{"compound": "MgGe(PO₄)₂", "space_group": "C2/m, #12", "method": "HSE", "lattice thermal conductivity along the most conductive direction at room temperature from the Boltzmann transport equation with HSE06 [W/mK]": 9.17}
{"compound": "YZnAsO", "space_group": "P4/nmm", "method": "HSE", "lattice thermal conductivity along the most conductive direction at room temperature from the Boltzmann transport equation with HSE06 [W/mK]": 6.55, "relative increase in HSE06 κph at room temperature with all elements monoisotopic [%]": 0.5}
{"compound": "Ba₄ZrO₆", "space_group": "R3̄c, #167", "system": "temperature: 300", "method": "HSE", "lattice thermal conductivity along the most conductive direction at room temperature from the Boltzmann transport equation with HSE06 [W/mK]": 2.38, "κL,avg (300 K, isotopically pure, BTE, HSE06) [W/mK]": 1.79, "proportion of heat-carrying phonon scattering due to 4-phonon interactions at room temperature (Peierls-Boltzmann equation, HSE06 hybrid functional) [%]": 12.3, "MFP below which phonons contribute 50% of κ_lat at room temperature (HSE06, BTE) [nm]": 6.9, "lattice thermal conductivity along the a axis at room temperature from the Boltzmann transport equation with HSE06 [W/mK]": 1.49, "lattice thermal conductivity along the b axis at room temperature from the Boltzmann transport equation with HSE06 [W/mK]": 1.49}
{"compound": "Cu₂ZnO₄", "space_group": "I4₁/amd, #141", "method": "HSE", "lattice thermal conductivity along the most conductive direction at room temperature from the Boltzmann transport equation with HSE06 [W/mK]": 38.56}
{"compound": "Sb₂Se₃", "space_group": "P2₁/c, #14", "system": "temperature: 300", "method": "HSE06+D3", "lattice thermal conductivity along the most conductive direction at room temperature from the Boltzmann transport equation with HSE06 [W/mK]": 1.74, "κL,avg (300 K, isotopically pure, BTE, HSE06) [W/mK]": 1.38, "proportion of heat-carrying phonon scattering due to 4-phonon interactions at room temperature (Peierls-Boltzmann equation, HSE06 hybrid functional) [%]": 7.2, "MFP below which phonons contribute 50% of κ_lat at room temperature (HSE06, BTE) [nm]": 22.0, "lattice thermal conductivity along the a axis at room temperature from the Boltzmann transport equation with HSE06 [W/mK]": 1.70, "lattice thermal conductivity along the b axis at room temperature from the Boltzmann transport equation with HSE06 [W/mK]": 0.80, "lab value": "Sb2Se3 (Pnma): thermal conductivity = 1 W/(m K) (300 K)"}
{"compound": "Ga₂SiS", "space_group": "I4̄2d, #122", "method": "HSE", "lattice thermal conductivity along the most conductive direction at room temperature from the Boltzmann transport equation with HSE06 [W/mK]": 12.44}
{"compound": "CaAs2O6", "space_group": "P-31m", "system": "temperature: 300", "method": "HSE", "lattice thermal conductivity along the most conductive direction at room temperature from the Boltzmann transport equation with HSE06 [W/mK]": 23.19, "κL,avg (300 K, isotopically pure, BTE, HSE06) [W/mK]": 18.14, "proportion of heat-carrying phonon scattering due to 4-phonon interactions at room temperature (Peierls-Boltzmann equation, HSE06 hybrid functional) [%]": 3.8, "MFP below which phonons contribute 50% of κ_lat at room temperature (HSE06, BTE) [nm]": 38.9, "lattice thermal conductivity along the a axis at room temperature from the Boltzmann transport equation with HSE06 [W/mK]": 23.19, "lattice thermal conductivity along the b axis at room temperature from the Boltzmann transport equation with HSE06 [W/mK]": 23.19}
{"compound": "ErZnAsO", "space_group": "P4/nmm, #129", "method": "HSE", "lattice thermal conductivity along the most conductive direction at room temperature from the Boltzmann transport equation with HSE06 [W/mK]": 6.96}
{"compound": "o-P₂O₅", "method": "HSE", "lattice thermal conductivity along the most conductive direction at room temperature from the Boltzmann transport equation with HSE06 [W/mK]": 5.34}
{"compound": "CaAs₂P", "space_group": "P1̄, #2", "system": "temperature: 300", "method": "HSE", "lattice thermal conductivity along the most conductive direction at room temperature from the Boltzmann transport equation with HSE06 [W/mK]": 4.41, "κL,avg (300 K, isotopically pure, BTE, HSE06) [W/mK]": 3.25, "proportion of heat-carrying phonon scattering due to 4-phonon interactions at room temperature (Peierls-Boltzmann equation, HSE06 hybrid functional) [%]": 7.7, "MFP below which phonons contribute 50% of κ_lat at room temperature (HSE06, BTE) [nm]": 17.4, "lattice thermal conductivity along the a axis at room temperature from the Boltzmann transport equation with HSE06 [W/mK]": 2.49, "lattice thermal conductivity along the b axis at room temperature from the Boltzmann transport equation with HSE06 [W/mK]": 3.16}
{"compound": "LaMoO3", "space_group": "Pnma", "system": "temperature: 300", "method": "HSE", "remark": "without scattering by spins", "lattice thermal conductivity along the most conductive direction at room temperature from the Boltzmann transport equation with HSE06 [W/mK]": 5.55, "κL,avg (300 K, isotopically pure, BTE, HSE06) [W/mK]": 5.26, "lattice thermal conductivity along the a axis at room temperature from the Boltzmann transport equation with HSE06 [W/mK]": 5.23, "lattice thermal conductivity along the b axis at room temperature from the Boltzmann transport equation with HSE06 [W/mK]": 4.85, "lattice thermal cond. κ_latt ∥ c (T = 300 K, HSE06, Boltzmann eq.) [W/mK]": 5.55}
{"compound": "Sr3Al2As4", "space_group": "C2/c", "method": "HSE", "lattice thermal conductivity along the most conductive direction at room temperature from the Boltzmann transport equation with HSE06 [W/mK]": 1.83}
{"compound": "ilmenite MgSnO₃", "method": "HSE", "lattice thermal conductivity along the most conductive direction at room temperature from the Boltzmann transport equation with HSE06 [W/mK]": 13.26}
{"compound": "CaZn4O5", "space_group": "P3m1", "method": "HSE", "lattice thermal conductivity along the most conductive direction at room temperature from the Boltzmann transport equation with HSE06 [W/mK]": 17.98}
{"compound": "ordered CuInSe₁.₅S₀.₅", "space_group": "C2, #5", "method": "HSE", "lattice thermal conductivity along the most conductive direction at room temperature from the Boltzmann transport equation with HSE06 [W/mK]": 6.06}
{"compound": "NiFe2O4", "space_group": "P4122", "system": "temperature: 300", "method": "HSE", "remark": "without scattering by spins", "lattice thermal conductivity along the most conductive direction at room temperature from the Boltzmann transport equation with HSE06 [W/mK]": 26.34, "κL,avg (300 K, isotopically pure, BTE, HSE06) [W/mK]": 25.31, "lattice thermal conductivity along the a axis at room temperature from the Boltzmann transport equation with HSE06 [W/mK]": 24.50, "lattice thermal conductivity along the b axis at room temperature from the Boltzmann transport equation with HSE06 [W/mK]": 24.50, "lattice thermal cond. κ_latt ∥ c (T = 300 K, HSE06, Boltzmann eq.) [W/mK]": 26.34, "lab value": "NiFe2O4 (Fd-3m): thermal conductivity = 12.3 W/(m K) (polycrystal, 93.3% dense, 300 K, laser flash diffusivity); NiFe2O4 (inverse spinel, Fd-3m): thermal conductivity = 3.8 W/(m K) (298 K, approximate value)"}
{"compound": "AgIn5Te8", "space_group": "P-42m", "system": "temperature: 300", "method": "HSE", "lattice thermal conductivity along the most conductive direction at room temperature from the Boltzmann transport equation with HSE06 [W/mK]": 2.47, "κL,avg (300 K, isotopically pure, BTE, HSE06) [W/mK]": 2.09, "proportion of heat-carrying phonon scattering due to 4-phonon interactions at room temperature (Peierls-Boltzmann equation, HSE06 hybrid functional) [%]": 16.5, "MFP below which phonons contribute 50% of κ_lat at room temperature (HSE06, BTE) [nm]": 57.2, "lattice thermal conductivity along the a axis at room temperature from the Boltzmann transport equation with HSE06 [W/mK]": 2.47, "lattice thermal conductivity along the b axis at room temperature from the Boltzmann transport equation with HSE06 [W/mK]": 2.47, "lab value": "thermal conductivity = 1.08 W/(m K) (polycrystal, 295 K, laser flash)"}
{"compound": "NaBiTe₂", "space_group": "R3̄m, #166", "method": "HSE", "lattice thermal conductivity along the most conductive direction at room temperature from the Boltzmann transport equation with HSE06 [W/mK]": 1.05}
{"compound": "CdIn₄As₄Se", "space_group": "R3m, #160", "system": "temperature: 300", "method": "HSE", "remark": "k-mesh untested", "lattice thermal conductivity along the most conductive direction at room temperature from the Boltzmann transport equation with HSE06 [W/mK]": 11.92, "κL,avg (300 K, isotopically pure, BTE, HSE06) [W/mK]": 11.01, "lattice thermal conductivity along the a axis at room temperature from the Boltzmann transport equation with HSE06 [W/mK]": 11.92, "lattice thermal conductivity along the b axis at room temperature from the Boltzmann transport equation with HSE06 [W/mK]": 11.92, "lattice thermal cond. κ_latt ∥ c (T = 300 K, HSE06, Boltzmann eq.) [W/mK]": 8.95}
{"compound": "zinc blende BePo", "system": "temperature: 300", "method": "HSE", "lattice thermal conductivity along the most conductive direction at room temperature from the Boltzmann transport equation with HSE06 [W/mK]": 57.24, "κL,avg (300 K, isotopically pure, BTE, HSE06) [W/mK]": 57.24, "proportion of heat-carrying phonon scattering due to 4-phonon interactions at room temperature (Peierls-Boltzmann equation, HSE06 hybrid functional) [%]": 14.0, "MFP below which phonons contribute 50% of κ_lat at room temperature (HSE06, BTE) [nm]": 175.0, "lattice thermal conductivity along the a axis at room temperature from the Boltzmann transport equation with HSE06 [W/mK]": 57.24, "lattice thermal conductivity along the b axis at room temperature from the Boltzmann transport equation with HSE06 [W/mK]": 57.24}
{"compound": "SrZnAsF", "space_group": "P4/nmm", "method": "HSE", "lattice thermal conductivity along the most conductive direction at room temperature from the Boltzmann transport equation with HSE06 [W/mK]": 4.47}
{"compound": "NaTa₃O₈", "space_group": "Ibam, #72", "method": "HSE", "lattice thermal conductivity along the most conductive direction at room temperature from the Boltzmann transport equation with HSE06 [W/mK]": 3.99}
{"compound": "ordered AgIn₀.₅Ga₀.₅O₂", "space_group": "P3̄m1, #164", "method": "HSE", "lattice thermal conductivity along the most conductive direction at room temperature from the Boltzmann transport equation with HSE06 [W/mK]": 16.43}
{"compound": "Mg₆SeS₅", "space_group": "C2/m, #12", "method": "HSE", "lattice thermal conductivity along the most conductive direction at room temperature from the Boltzmann transport equation with HSE06 [W/mK]": 6.32}